DFT results

- Li$_2$CuP (Fm-3m): vdW-DF-cx (remark: without LO-TO splitting) top zone-centre optical mode 445 cm^-1
- silicon carbide (Pmma): GFN1-xTB (tight binding) (remark: doubtful: it relaxed to a cell whose proportions differ from the given one's by over 8%; without LO-TO splitting) top zone-centre optical mode 1038 cm^-1; vs observed: SiC (3-layer polytype, F-43m): highest zone-centre phonon 795 cm⁻¹ (Raman)
- 2H-LiNbS$_2$ (P6$_3$/mmc), under uniaxial strain of -3.6% in the [11-20] direction: vdW-DF (remark: without LO-TO splitting) top zone-centre optical mode 466 cm^-1
- Zn2SnGeO6 (R3): PBE (remark: without LO-TO splitting) top zone-centre optical mode 664 cm^-1